Simulation summary

formula; symmetry; case; method; remark; maximum zone-center phonon frequency (no LO-TO splitting) [1/cm]; experiment
FrScS2; P63/mmc; on the lattice of FrScSe2; DFT (PBEsol); without LO-TO splitting; 314; -
orthorhombic ordered Rb0.5Li0.5I; No. 63; -; r2SCAN+D3(BJ); without LO-TO splitting; 322; -
tetragonal ordered In0.5Al0.5Sb; No. 115; biaxially strained by -1.6% in the (001) plane; r2SCAN meta-GGA; without LO-TO splitting; 331; -
tetragonal CaAu2InS4; No. 121; -; HSE06 hybrid DFT; without LO-TO splitting; 326; -
Tl2PdHgCl6; C2/m; +4.5% shear strain between [001] and [010]; r2SCAN meta-GGA; without LO-TO splitting; 353; -
cubic NbPt3; No. 221; -; DFT (PBEsol); without LO-TO splitting; 170; -
tetragonal Ti2CuSn; No. 123; -; SevenNet-l3i5 (machine-learned potential); without LO-TO splitting; 250; -
orthorhombic ScHf4Ti; No. 38; biaxially strained by -1.2% in the (100) plane; r2SCAN meta-GGA; without LO-TO splitting; 237; -
β-GaS; P63/mmc; -; r2SCAN+D3(BJ); without LO-TO splitting; 367; highest zone-centre phonon 359 cm⁻¹ (layered hexagonal, Raman spectroscopy)
trigonal SrZnCdF6; No. 149; biaxially strained by +1% in the (0001) plane; DFT (PBEsol); without LO-TO splitting; 417; -
cubic MgScAgNi; No. 216; -; HISS; without LO-TO splitting; 267; -
hexagonal YLuAl6; No. 187; -; DFT (PBEsol); without LO-TO splitting; 329; -
full-Heusler HfPd2Sn; -; -; HSE06 hybrid DFT; without LO-TO splitting; 145; -
tetragonal ordered ZnSn0.5Ge0.5N2; No. 82; -; PET-MAD-S 1.6 (machine-learned potential); without LO-TO splitting; 712; -
Y2CuAl; P4/mmm; -; HSE12s; without LO-TO splitting; 248; -
orthorhombic Cu2MgGeS2Te2; No. 42; same cell size and shape as Cu2CdGeS2Te2; DFT (PBEsol); without LO-TO splitting; 305; -